DFT-PBE gives ordered Ga0.5Al0.5As in P3m1, No. 156 (at a pressure of 1 GPa) a V/N of 23 A^3/atom.
DFT-PBE predicts that ordered AlP0.5As0.5 in P3m1, No. 156 has a V/N of 22 A^3/atom.
Measurements on unstrained CuI (F-43m) find a volume of 29.08 Å³/atom (diffraction). GFN1-xTB (tight binding) gives marshite (cuprous iodide) ((111) biaxial strain, ε = -1.5%) a V/N of 29 A^3/atom.
PET-MAD-S 1.6 (machine-learned potential) gives Pb2ZrTiO6 (lead zirconate titanate 50/50) in P4mm, No. 99 (+1.5% uniaxial strain parallel to [110]) a V/N of 14 A^3/atom.
CHGNet 0.3.0 (machine-learned potential) gives TaW2O8 in Cmmm, No. 65 a V/N of 12 A^3/atom.
PET-OMat-S (machine-learned potential) predicts that MgZnTe2 in P-4m2 has a V/N of 32 A^3/atom.
revPBE gives CoTi in Pm-3m, No. 221 (at a pressure of 6 GPa) a V/N of 13 A^3/atom.
PBEsol+D3(BJ) predicts that ordered In0.5Al1.5O3 in R3, No. 146 ((0001) biaxial strain, ε = +1%) has a V/N of 10 A^3/atom.